CsBe4As3 [P4/mmm]
functional: DFT (PBEsol)
average volume per atom: 18.3 Å^3/atom

HgCdSTe [Pmm2, #25]
functional: r²SCAN+rVV10
E_f: -0.44 eV per atom

Ta₅Ge [Cmmm, #65]
functional: PET-OMAD-S (machine-learned potential)
remark: without LO-TO splitting
highest-frequency Γ mode without LO–TO splitting: 203 cm-1

indium monophosphide (InP) [Cmc2₁, #36]
functional: GFN1-xTB (tight binding)
average volume per atom: 26.7 Å^3/atom
expt.: InP (F-43m): volume 25.41 Å³/atom (diffraction)

Zn₃Cd₂MgS₆ [P3m1, #156]
functional: B3LYP
calculated minimum direct band gap: 2.775 eV

Be5Hf [P6/mmm]
functional: MS2
average volume per atom: 10.0 Å^3/atom

TiZrN₂ [P4/mmm, #123]
functional: HSE06 hybrid DFT
remark: doubtful: it includes the strain energy of another functional's geometry
energy relative to the P-6m2 phase: -47.87 meV/atom

CuRhMo [Imm2, #44]
functional: WC
average DOS within approximately ±0.2 eV of the Fermi level: 0.656 states/eV per atom
⟨vF⟩: 4.391 10⁵ m/s

Al₂Se₅ [I4/m, #87]
functional: SevenNet-0 (machine-learned potential)
bulk modulus B: 16 GPa

Ca2Au2PSb [P3m1]
functional: SevenNet-l3i5 (machine-learned potential)
Hill-averaged shear modulus GH: 16.79 GPa
E_VRH: 45.49 GPa
C11: 107.0 GPa
C12: 76.95 GPa
C13: 32.56 GPa
C33: 46.40 GPa

Ba3InO [Pm-3m]
functional: SevenNet-0 (machine-learned potential)
lowest optical phonon frequency at Γ (imaginary shown as negative): 46.13 cm-1

Al₆CuTi [Fm-3m, #225]
functional: r2SCAN meta-GGA
total EPC strength λ: 0.275
electronic mean free path ℓ at 300 K: 14.59 nm

SnSc₂O₅ [Cmc2₁, #36]
functional: rigid-ion Morse (force field)
average volume per atom: 12.1 Å^3/atom

Pb₆SeSTe₄ [C2/m, #12]
functional: DFT (PBEsol)
E_f: -0.42 eV per atom

AlTa [I4₁/amd, #141]
functional: MS2
calculated Eg: 0.00 eV
expt.: AlTa (phase not stated): band gap 0 eV (metallic, no gap)

tetradymite (Bi₂Te₂S) [R-3m, #166], [11-20], [0001] shear strain component = +2.4%
functional: rVV10
lowest optical phonon frequency at Γ (imaginary shown as negative): 34.06 cm-1

AuNi₄ [R-3m, #166], at a pressure of 2 GPa
functional: HSEsol
remark: doubtful: the cell isn't fully relaxed
average volume per atom: 12.3 Å^3/atom

SiGe₁₃ [I-4m2, #119]
functional: PET-OMat-S (machine-learned potential)
C44: 54.18 GPa
ν_VRH: 0.198
Vickers hardness HV from an empirical formula: 6.576 GPa
longitudinal wave speed cL in a polycrystal: 4.870 km s⁻¹
polycrystalline shear wave velocity: 2.989 km s⁻¹
Debye temperature derived from elastic moduli: 342.1 K

GaSCl [R3m]
functional: r²SCAN+D3(BJ)
lowest optical phonon frequency at Γ (imaginary shown as negative): 64.98 cm-1
mean κ_lat (T = 300 K): 5.743 W/(m K)
300 K lattice thermal conductivity (LTC) transverse to the c axis: 7.830 W/(m K)
isotropic average of the lattice thermal conductivity tensor at 300 K in the absence of isotopic disorder: 5.911 W/(m K)

AlIn₆N₆Sb [R3m, #160]
functional: HSE06 hybrid DFT
E_f: -0.03 eV per atom

ScInO₃ [R32, #155]
functional: DFT (PBEsol)
bulk modulus B: 177 GPa

Cs2KIn2I5 [C2/m]
functional: DFT-LDA
E_f: -1.38 eV per atom

MgCaSbCl [R-3m, #166]
functional: rVV10
C13: 27.56 GPa
C33: 64.35 GPa
C44: 26.76 GPa
ν_VRH: 0.277

Ga₅N₂PSbAs [Cm, #8]
functional: HSE06 hybrid DFT
average volume per atom: 18.0 Å^3/atom